First-principles data

crystal; space group; case; measured; theory; remark; result
monoclinic nickel phosphorus trisulfide; C2/m, monoclinic; -; ordered moment = 1.05 μB (monoclinic layered honeycomb, for Ni, quoted from earlier experiment); r²SCAN+rVV10; -; largest spin moment on one atom 1.356 μB
monoclinic ordered Sr0.5Ca0.5Ni2F6; C2/m, monoclinic; (001) plane strained biaxially by +2%; -; HLE16; -; largest spin moment on one atom 1.637 μB
monoclinic MgMn3SeSTe2; Cm, monoclinic; fixed MgCd3SeSTe2 cell; -; GGA-PBEsol; -; largest spin moment on one atom 4.361 μB
monoclinic CoPtBr6; C2/m, monoclinic; magnetic moments reversed on every other (010) plane; -; r²SCAN+rVV10; -; "largest spin moment on one atom 2.565 μB; energy relative to the ferromagnetic start -3.79 meV per Co atom"
tetragonal manganese telluride; I4/m, tetragonal; -; MnTe (hexagonal NiAs type, P63/mmc): ordered moment = 4.8 μB (for Mn, neutron diffraction); HSE; -; largest spin moment on one atom 4.571 μB
hexagonal americium(III) chloride; P63/m, hexagonal; -; -; MS-PBEl; -; largest spin moment on one atom 6.110 μB
cubic iron; Fm-3m, cubic; +1% [111] uniaxial strain; unstrained Fe (γ (fcc), Fm-3m): ordered moment = 0.7 μB (for Fe, approximate, metastable γ-Fe at low temperature); DFT-LDA; doubtful; largest spin moment on one atom 0.277 μB
CoPt2Pd; P4/mmm; spins up-down-up-down; -; OFR2; -; largest spin moment on one atom 1.796 μB
orthorhombic ordered Mg0.5Zn0.5CuO2; Pmm2, orthorhombic; -; -; HSE; -; largest spin moment on one atom 0.674 μB
Rb2LiCrI6; P-3m1; -2.25% biaxial strain in the (0001) plane; -; M06-2X; -; largest spin moment on one atom 3.311 μB
trigonal MnCr2O8; P-3, trigonal; spin-parallel state; -; rev-vdW-DF2; -; largest spin moment on one atom 2.502 μB
monoclinic lithium chromium oxide; C2/m, monoclinic; (001) in-plane biaxial strain of +1.5%, no out-of-plane cell relaxation; unstrained LiCrO2 (R-3m): ordered moment = 2.68 μB (for Cr, neutron diffraction); GGA-PBEsol; -; "largest spin moment on one atom 2.645 μB; energy relative to the unstrained cell 3.796 meV/atom; mean in-plane stress, positive in tension 5.277 GPa"
CsCoTiO4; Cm; -; -; PBE+U; -; largest spin moment on one atom 2.930 μB
monoclinic Li2GdZn9; C2/m, monoclinic; -; -; PBE+U; -; largest spin moment on one atom 6.970 μB
orthorhombic Ce2Ag2O2TeS; Imma, orthorhombic; -; -; HSE; -; largest spin moment on one atom 0.959 μB
orthorhombic NiGaF5; Immm, orthorhombic; -; -; r²SCAN; -; largest spin moment on one atom 1.800 μB
rhombohedral CrCl3; R-3; -; ordered moment = 2.86 μB (for Cr, at 5.5 K, by neutron diffraction, on a single crystal); DFT-LDA; -; largest spin moment on one atom 3.124 μB
tetragonal Fe4Ni3; I4/mmm, tetragonal; -1.2% [001] uniaxial strain; -; GGA-PBEsol; -; "largest spin moment on one atom 2.385 μB; energy relative to the unstrained cell 1.218 meV/atom; uniaxial stress, positive in tension -2.722 GPa"
cubic BaSrCrNbO6; F-43m, cubic; magnetic moments reversed on every other (001) plane; -; HSE; -; largest spin moment on one atom 2.800 μB
orthorhombic NiSbO2; C2221, orthorhombic; spin-polarized, FM; -; HSE; -; largest spin moment on one atom 0.986 μB
triclinic C12H36Cl12O6S6Tc3; P-1, triclinic; under 3 GPa; -; BEEF-vdW; -; largest spin moment on one atom 2.332 μB
monoclinic FeNbO4; P2/c; +2% biaxial strain in the (001) plane; -; LDA+U; -; largest spin moment on one atom 4.207 μB
cubic perovskite AgNiF3; Pm-3m; -; -; GGA-PBEsol; -; largest spin moment on one atom 1.489 μB
tetragonal Pr2Zr2O5S2; I4/mmm, tetragonal; under 5 GPa; -; r²SCAN; -; largest spin moment on one atom 1.864 μB
trigonal Rb2CuCrI6; P-3m1, trigonal; -; -; HSE; -; largest spin moment on one atom 3.225 μB
cubic strontium iron niobate; Fm-3m, cubic; -; -; LAK; -; largest spin moment on one atom 4.171 μB
cubic CeIr3B; Pm-3m, cubic; -; -; DFT-LDA; -; largest spin moment on one atom 0.053 μB
triclinic C30H15IN9; P1, triclinic; under 2 GPa; -; r²SCAN+D3(BJ); doubtful: the cell isn't fully relaxed; largest spin moment on one atom 0.097 μB
monoclinic Ca2MnBiO6; C2/m, monoclinic; ε = -2.4% along [010], all other strain components zero; -; HSE; -; largest spin moment on one atom 3.149 μB
tetragonal CoSnF6; I4/m, tetragonal; magnetic moments reversed on every other (101) plane; -; vdW-DF-cx; -; largest spin moment on one atom 2.643 μB
RbCaVI2Cl4; C2; spins ferromagnetic; -; r²SCAN; -; largest spin moment on one atom 1.886 μB
monoclinic Ca2RhZnO6; C2/m, monoclinic; under 10 GPa; -; LAK; -; largest spin moment on one atom 1.448 μB